Calculated properties

compound, symmetry, case, method, remark, theoretical band gap [eV], measured
RuIr, P-3m1, -, LDA, -, 0.0, -
InBN2, P-4m2, "+1% (110) biaxial strain, out-of-plane dimension fixed", GW (G0W0@PBE), -, 1.4, -
wurtzite ZnS, -, -2% (11-20) biaxial strain, rev-vdW-DF2, -, 2.3, "unstrained ZnS (2H, P63mc): band gap 3.91 eV (2 K, gap at Gamma)"
zinc-blende CdTe, F-43m, -, HSE06, -, 1.5, band gap 1.5 eV (bulk)
diamond-cubic Ge, Fd-3m, -, r2SCAN, -, 0.4, -
Cu, -, under uniaxial strain of +2% in the [111] direction, PBEsol, -, 0.0, "unstrained Cu (Fm-3m): band gap 0 eV (a metal, no gap)"
ScInN2, R3m, under uniaxial strain of +2.25% in the [11-20] direction, HSEsol, -, 2.2, -
LaAuGe, P63mc, under uniaxial strain of +1.6% in the [0001] direction, PBEsol, -, 0.0, -
K2Te, Fm-3m, -, PBE, -, 2.2, -
CdZn2Sb2, P-3m1, -, PBEsol, -, 0.0, -
WC-type MoP, -, -, AM05, -, 0.0, "band gap 0 eV (a metal, no gap)"
WSTe, F-43m, in the ReSTe lattice, HSE06, -, 0.0, -
rock-salt BaTe, Fm-3m, at 3 GPa, GW (G0W0@PBE), -, 2.2, -
LiZnN, F-43m, +3% biaxial strain in the (111) plane, PBE0@PBE, doubtful: a single step from semilocal orbitals may not be sound here, 2.1, unstrained LiZnN (F-43m): band gap 1.91 eV (at an unstated temperature)
Ti2RuAl5, P4/mmm, in the W2RuAl5 lattice, LAK, -, 0.0, -
NiB, Cmcm, -2.4% biaxial strain in the (100) plane, PBEsol, -, 0.0, "unstrained NiB (Cmcm): band gap 0 eV (metallic, no gap)"